Task: estimate the DFT-PBEsol result for Al7Ru (#123).
Answer: bulk elastic modulus 112 GPa

Task: estimate the DFT-PBEsol result for Al3MoSc2 (#166).
Answer: electronic density of states near the Fermi level (within about 0.2 eV) 0.787 states/eV per atom, modulus of rigidity (Hill average) 68.99 GPa, aggregate Young's modulus Y (VRH) 171.6 GPa, C11 187.8 GPa, C12 60.56 GPa and C13 70.92 GPa

As measured, AgSe2Tl (P-31m) has a volume of 28.01 Å³/atom (diffraction).
Q: What does CAM-B3LYP give for chalcopyrite AgSe2Tl (#122)?
A: The V/N is 29.6 Å³ per atom.

Q: What does BEEF-vdW give for HfPtSSe5Sn (#1)?
A: The V/N is 27.4 Å³ per atom.

Q: What does DFT-HSE06 give for BInTi2Zr (#123)?
A: The V/N is 17.3 Å³ per atom.

Task: estimate the DFT (LDA) result for CuLaLu2 (#99).
Answer: θ_D^el 187.2 K

Q: What does DFT-HSE06 give for PdPtZnZr (#119)?
A: The electronic density of states near the Fermi level (within about 0.2 eV) is 0.195 states/eV per atom and the average v_F is 3.256 10⁵ m/s.

Q: What does r2SCAN-L give for Al5MgPt (#123)?
A: The electronic density of states near the Fermi level (within about 0.2 eV) is 0.331 states/eV per atom.

Q: What does DFT-PBEsol give for Sc4GaPS2 (P2/m)?
A: The bulk elastic modulus is 95 GPa.

Task: estimate the optB88-vdW result for PbTe4Zn3 (#215) (remark: doubtful: the pseudopotential, basis or grid may have caused an error).
Answer: modulus of rigidity (Hill average) 1.67 GPa, aggregate Young's modulus Y (VRH) 4.94 GPa and C44 0.33 GPa

Q: What does DFT-PBEsol give for Al3As3BSb (#38)?
A: The bulk elastic modulus is 76 GPa.

Task: estimate the DFT-HSE06 result for CaMgTe2 (#166).
Answer: calculated lowest direct band-gap energy E_dir 3.157 eV and harmonic average of the effective mass of holes over crystal directions 0.333 mₑ

Q: What does PET-OMAD-S (machine-learned potential) give for Ti2Te (P63/mmc)?
A: The V/N is 19.5 Å³ per atom.

Q: What does r2SCAN+D3(BJ) give for NbSSe3Sn (#156)?
A: The electronic density of states near the Fermi level (within about 0.2 eV) is 0.416 states/eV per atom.

Q: What does MACE-MPA-0 (machine-learned potential) give for BO4P (#216)?
A: The ΔH_f is -2.39 eV atom⁻¹.

Q: What does r2SCANh give for AgTbTe2 (#113)?
A: The calculated energy band gap is 1.62 eV.

Task: estimate the DFT (LDA) result for AlCs2H6Na (#225).
Answer: ΔH_f -0.39 eV atom⁻¹

Task: estimate the DFT-HSE06 result for P2VW (#164).
Answer: electronic density of states near the Fermi level (within about 0.2 eV) 0.348 states/eV per atom and average v_F 5.182 10⁵ m/s

Q: What does DFT-r2SCAN give for TiZnZr4 (#123) (remark: doubtful)?
A: The room-temperature resistivity is 98.0 uOhm cm.

Task: estimate the optB88-vdW result for SnSi2CGe2 (Imm2).
Answer: V/N 20.0 Å³ per atom

Task: estimate the SOGGA result for AuInS2 (#115).
Answer: V/N 23.3 Å³ per atom

Task: estimate the PET-OMat-S (machine-learned potential) result for Ge2NbTiY2 (#115).
Answer: V/N 21.2 Å³ per atom

Q: What does PBEsol+SOC give for Pt2S6V (#12)?
A: The maximum site-projected spin moment is 1.068 Bohr magnetons and the maximum magnitude of the site-projected orbital moment is 0.036 Bohr magnetons.

Q: What does DFT-r2SCAN give for BaIn2 (#74) (-0.75% biaxial strain parallel to (001))?
A: The lattice parameter a is 5.237 Å, the cell parameter along the b axis is 8.546 Å, the unit-cell edge length c is 8.668 Å, the theoretical density is 6.283 g/cm^3, the avg. NN distance r_NN is 3.193 Å and the shortest Ba–X distance (X in the first shell) is 3.541 Å.